At the PET-OMat-S (machine-learned potential) level, KNb4O5F (space group P4/mmm, tetragonal) (shear strain of +3.6% between the [100] and [001] directions) shows an E(ε) − E(0) of 3.045 meV/atom and a shear component of the stress tensor of 2.024 GPa.

According to PET-MAD-S 1.6 (machine-learned potential), La2Ru6SiGe3 (space group P-6m2) (-1.2% biaxial strain in the (0001) plane) has an average volume per atom of 17.1 A^3/atom.

According to PW91, InScO3 (space group P63/mmc) has a ΔEf of -2.59 eV atom⁻¹.

According to DFT (PBEsol), MgCdZn2O4 (space group Amm2) has a ΔEf of -1.63 eV atom⁻¹.

At the DFT (PBE) level, HfO2 (space group P42/nmc, tetragonal) (under biaxial strain of -3% in the (001) plane) (remark: doubtful) shows a lowest optical-branch frequency at the BZ center (negative for an imaginary mode) of 104.3 cm⁻¹.

According to DFT (PBE), ZrHf3O8 (space group Cmmm) (+5.4% shear strain between [001] and [100]) has an electron band mass of 0.84 m₀.

According to HSE06@PBE, wurtzite CdTe (space group P63mc, hexagonal) (under biaxial strain of +1.6% in the (0001) plane) has a theoretical bandgap energy of 1.46 eV. As measured, CdTe (P63mc) has a band gap of 1.47 eV (film, UV-Vis absorption).

According to DFT (PBE), TiSiC2 (space group P3m1, trigonal) (biaxially strained by +3.6% in the (0001) plane, cell otherwise fixed) has a mean nearest-neighbor separation of 1.979 Å, a shortest bond length from Si to its first coordination sphere of 1.916 Å and a maximum first-shell bond length around silicon of 2.009 Å.

At the optB88-vdW level, TiWGe (space group P-62m, hexagonal) (under biaxial strain of +1% in the (11-20) plane) shows a mean density of states in a window of roughly ±0.2 eV centred on EF of 0.888 states/eV per atom.

At the DFT (PBEsol) level, La2VAlO6 (space group P4/mmm) shows a ΔEf of -3.22 eV atom⁻¹.

According to WC, CsCl-type LiAg has a mean density of states in a window of roughly ±0.2 eV centred on EF of 0.296 states/eV per atom and an average band velocity magnitude at EF of 10.01 10⁵ m/s.

At the DFT-LDA level, W2Si3C5 (space group I-4m2, tetragonal) shows a ΔEf of 0.18 eV atom⁻¹.

According to DFT (r2SCAN), Pb2Si3C3Sn2 (space group R3m, rhombohedral) has an average volume per atom of 20.1 A^3/atom.

According to PBE+D3, hcp Li has a lowest optical-branch frequency at the BZ center (negative for an imaginary mode) of 126.7 cm⁻¹.

According to DFT (PBE), Al3B5C (space group Amm2) has an average volume per atom of 8.7 A^3/atom.

At the rev-vdW-DF2 level, ordered MoSe0.25Te1.75 (space group P3m1, trigonal) shows a directional harmonic mean hole mass ⟨1/mh*⟩⁻¹ of 1.598 m₀.